DFT results

Crystal  Symmetry  Case  Theory  Volume [Å³ per atom]  experiment
MnP-type NiSi  Pnma  -  DFT-LDA  11.5  volume = 12.15 Å³/atom (diffraction)
NbWSe4  P-6m2  -  rVV10  22.1  -
VHfCN  No. 160  +1% uniaxial strain along [1-100]  DFT (PBEsol)  10.3  -
Pd<sub>8</sub>Ta<sub>3</sub>Si  No. 187  -  DFT (r2SCAN)  15.5  -
Br2Cl3F3  Cm  +0.75% biaxial strain in the (001) plane  PBE+D3(BJ)  23.5  -
AlPO<sub>4</sub>  No. 82  +1.2% uniaxial strain along [110]  MACE-MPA-0 (machine-learned potential)  16.5  unstrained AlPO4 (P3121): volume = 12.89 Å³/atom (diffraction)
BiPFe<sub>2</sub>O<sub>6</sub>  No. 160  spins alternating (10-11) planes  DFT (PBEsol)  12.7  -
Ag<sub>2</sub>InSn  No. 65  -2% biaxial strain in the (010) plane  DFT (PBE)  21.1  -